Simulation summary

Task: estimate the r2SCAN+rVV10 result for TlPb2Te2Br (I4/mmm, tetragonal).
Answer: cell volume per atom 35 Å³/atom

Q: What does GGA-PBEsol give for the niobium phosphide NbP3 (Pnma, orthorhombic)?
A: The cell volume per atom is 17 Å³/atom.

Q: What does r²SCAN give for the tantalum ruthenium platinum silicide TaRuPt4Si (P4/mmm, tetragonal)?
A: The cell volume per atom is 15 Å³/atom.

Q: What does r²SCAN give for BiAl(BO3)2 (C2)?
A: The cell volume per atom is 13 Å³/atom.

Q: What does r²SCAN give for AcOF (R-3m, rhombohedral)?
A: The cell volume per atom is 18 Å³/atom.

Task: estimate the r2SCAN+rVV10 result for K3Nb3O6(BO3)2 (P-62m).
Answer: cell volume per atom 13 Å³/atom
In experiments on it, the volume is 13.29 Å³/atom (diffraction).

Task: estimate the r2SCAN+rVV10 result for the silver zinc indium telluride AgZn2InTe4 (Pmn21, orthorhombic).
Answer: cell volume per atom 31 Å³/atom

Q: What does r2SCAN+rVV10 give for the cesium gold arsenide Cs3Au3As2 (R-3m, rhombohedral)?
A: The cell volume per atom is 32 Å³/atom.

Q: What does r²SCAN give for ZnSiP2 (P-4m2, tetragonal)?
A: The cell volume per atom is 19 Å³/atom.

Q: What does r²SCAN give for NaBe2(BO3)F2 (P21)?
A: The cell volume per atom is 10 Å³/atom.
Measurements on NaBe2(BO3)F2 (C2) find a volume of 10.66 Å³/atom (diffraction).

Q: What does r2SCAN+rVV10 give for CsVO3 (Pbcm)?
A: The cell volume per atom is 19 Å³/atom.
Measurements on it find a volume of 19.11 Å³/atom (diffraction).

Q: What does r²SCAN give for the lithium copper germanide Li5Cu2Ge2 (P-3m1, trigonal)?
A: The cell volume per atom is 14 Å³/atom.

Task: estimate the r²SCAN result for LiCuPdO2 (Cmcm).
Answer: cell volume per atom 10 Å³/atom

Task: estimate the r2SCAN+rVV10 result for cubic Na3SbSe4 (I-43m).
Answer: cell volume per atom 26 Å³/atom
Measurements on Na3SbSe4 (I-43m) find a volume of 26.38 Å³/atom (diffraction).

Q: What does r²SCAN give for CaMgCd intermetallic (P4/nmm, tetragonal)?
A: The cell volume per atom is 27 Å³/atom.

Task: estimate the r²SCAN result for the platinum boride PtB (P-3m1, trigonal).
Answer: cell volume per atom 12 Å³/atom
In experiments on PtB (P63/mmc), the volume is 9.91 Å³/atom (diffraction).

Task: estimate the r2SCAN+rVV10 result for the sodium platinum carbide Na2PtC2 (P-3m1, trigonal).
Answer: cell volume per atom 18 Å³/atom

Q: What does GGA-PBEsol give for Rb2CaSiO4 (Pmn21, orthorhombic)?
A: The cell volume per atom is 17 Å³/atom.

Task: estimate the r2SCAN+rVV10 result for K2Na(BF4)3 (P212121).
Answer: cell volume per atom 15 Å³/atom

Task: estimate the r²SCAN result for the lithium molybdenum oxide Li2MoO4 (P-42m, tetragonal).
Answer: cell volume per atom 13 Å³/atom
When Li2MoO4 (R-3) is measured, the volume is 13.49 Å³/atom (150 K, diffraction).

Q: What does GGA-PBEsol give for LaTcPO (P4/nmm)?
A: The cell volume per atom is 17 Å³/atom.

Task: estimate the r2SCAN+rVV10 result for NiPo2 (P-3m1).
Answer: cell volume per atom 25 Å³/atom

Q: What does r²SCAN give for the rhodium arsenide RhAs (P63/mmc, hexagonal)?
A: The cell volume per atom is 16 Å³/atom.
Measurements on RhAs (Pnma) find a volume of 15.09 Å³/atom (diffraction).

Q: What does r²SCAN give for PtBe2 intermetallic (Fm-3m, cubic)?
A: The cell volume per atom is 13 Å³/atom.